- TiZnY2O6 in No. 148: PBEsol Θ_D (elastic) 447.4 K
- HgPb4S5 in No. 166: PBEsol lowest Γ-point phonon frequency excluding acoustic modes (imaginary reported as negative) 32.21 cm^-1
- Al4Sn3InLa2 in No. 38: r²SCAN (remark: doubtful: it relaxed to a cell whose proportions differ from the given one's by over 8%; without LO-TO splitting) highest Γ-point phonon frequency 300 cm^-1
- SrPbHf2O6 in Imm2: optB86b-vdW hole eff. mass (directional harmonic avg.) 1.902 m₀
- Nb3BeTa2 in No. 166: OFR2 ΔH_f 0.15 eV/atom
- L12 PtMn3 in No. 221, +1.2% [110] uniaxial strain: HSE06 calculated band gap E_g 0.00 eV; vs experiment: unstrained PtMn3 (cubic L1_2, Pm-3m): band gap 0 eV (metallic, no gap)
- ZnCd2MgS4 in No. 160: HSE03 calculated minimum vertical band gap 2.339 eV, hole eff. mass (directional harmonic avg.) 0.522 m₀, isotropic shear modulus μ (Hill approximation) 21.52 GPa, E_VRH 57.80 GPa, elastic stiffness coefficient c11 94.94 GPa, elastic stiffness coefficient c12 45.71 GPa
- AuCoO2 in R-3m: PET-OMAD-S (machine-learned potential) isotropic shear modulus μ (Hill approximation) 72.53 GPa, E_VRH 194.3 GPa, elastic stiffness coefficient c11 314.1 GPa, elastic stiffness coefficient c12 129.7 GPa, elastic stiffness coefficient c13 137.7 GPa, elastic stiffness coefficient c33 393.2 GPa
- RbY2CsS4 in P-6m2: HSE06 lowest Γ-point phonon frequency excluding acoustic modes (imaginary reported as negative) 44.28 cm^-1
- rock-salt BeTe: r²SCAN mean atomic volume 19.4 Å3/atom
- TaW in No. 227, with the lattice vectors of WMo: PBEsol λ 0.335, electron mean free path at 300 K 14.02 nm
- NiLaGe3 in No. 42: HSE06 calculated band gap E_g 0.00 eV
- Hg2Cd4Se2TeS3 in No. 5: PBEsol calculated minimum vertical band gap 0.155 eV
- LaKSe2 in No. 166: PBEsol hole eff. mass (directional harmonic avg.) 0.603 m₀
- Au2BaO2 in No. 141: PBEsol+U hole eff. mass (directional harmonic avg.) 0.360 m₀
- SnRhMnTi in No. 216: HISS calculated minimum vertical band gap 1.933 eV, hole eff. mass (directional harmonic avg.) 0.404 m₀, isotropic shear modulus μ (Hill approximation) 131.5 GPa, E_VRH 325.8 GPa, elastic stiffness coefficient c11 357.3 GPa, elastic stiffness coefficient c12 132.7 GPa